DFT results

[HSE] ordered Sn₀.₅Ge₀.₅Te, isolated sheet: computed E_g = 0.73 eV
[HSE] LaCuAu2 in Cmcm: computed E_g = 0.00 eV
[HSE] Ca2ZnCdP2 in P2/m, 2 + 2 superlattice: computed E_g = 1.40 eV
[vdW-DF2] SrLi2O2 in I41/amd: computed E_g = 3.18 eV
[revPBE0] Re₂AlGaSi₂ in #11, 2/2 SL: computed E_g = 1.63 eV
[QSGW] 3C-SiC in F-43m: computed E_g = 2.53 eV [experimental value: band gap 2.2 eV (3C, 298 K)]
[r²SCAN] Cd₂In₂BiSbSe₂ in #6, 1/1 SL: computed E_g = 0.00 eV
[GGA-PBEsol] MnFe₂Ge in #123: computed E_g = 0.00 eV
[AM05] NaAgCdSeS in P3m1, 1 + 1 superlattice: computed E_g = 0.00 eV
[PBEsol+DMFT] TiPdSi in #62: computed E_g = 0.00 eV
[v2-sregTM] Sc₂Ag₂Cu₂InGa in #115, 1/1 SL: computed E_g = 0.00 eV
[TPSSh] CuInTe₂ in #31: computed E_g = 0.19 eV [experimental value: CuInTe2 (chalcopyrite, I-42d): band gap 0.95 eV (298 K)]
[GGA-PBEsol] B2 PtAl in Pm-3m: computed E_g = 0.00 eV [experimental value: PtAl (P213): band gap 0 eV (a metal, no gap)]
[PBEsol+DMFT] FeCoC in P2/m, 1 + 1 superlattice: computed E_g = 0.00 eV
[HSE] Mo₂Ni₃Pt₃ in #166, 2/2 SL: computed E_g = 0.00 eV
[GGA-PBEsol] Mo2RhCu5 in Amm2: computed E_g = 0.00 eV